Computed values

Compound	Symmetry	Case	Theory	Remark	Result	experimental value
LaMgPd₄Sc₂	R3̄m	-	r²SCAN	-	a-axis lattice constant 4.545 angstrom; c 26.62 angstrom; ρ 7.099 g/cm³; mean nearest-neighbor separation 2.779 angstrom; minimum interatomic distance 2.673 angstrom	-
ordered PdIn₀.₇₅Al₀.₂₅(110)	P4/mmm	11.1 Å thick film	HSE12	doubtful: it includes the strain energy of another functional's geometry	surface energy σ 1.01 J/m2	-
CuPd₂V	P4/mmm	-	HSE06	doubtful	average vF 4.761 10⁵ m/s	-
AsCu₃Se₄	Pmn2₁	-	GAM	doubtful: it includes the strain energy of another functional's geometry	enthalpy of formation 0.02 eV/atom	AsCu3Se4 (I-42m): formation enthalpy -150 kJ/mol (at 298 K, by electromotive force measurements)
CaLa₂O₆Zr(101̄0)	R3̄	3.4 Å thick film	HISS+SOC	-	calculated smallest valence-to-conduction band gap at the same k-point 4.819 eV	-
Ti4SnTe8	I-4m2	neutral Ti-on-Te antisite (3-fold site), 26-atom cell	PBEsol	-	DOS near EF (about ±0.4 eV) 0.669 states/eV per atom; spin polarisation in the vicinity of the Fermi level 7.92 %	-
Mg₂Se₂Te₃Zn₃(112̄0)	R3m	8.5 Å thick film	HSE06	-	calculated smallest valence-to-conduction band gap at the same k-point 2.729 eV	-
Hg₃MgSe₂Te₂	Cmm2	S dopant on a Se site, site fraction 1/8	evGW0@r2SCAN	-	calculated widest DOS gap near the Fermi level EF 0.473 eV; calculated E_LUMO − E_HOMO 0.473 eV	-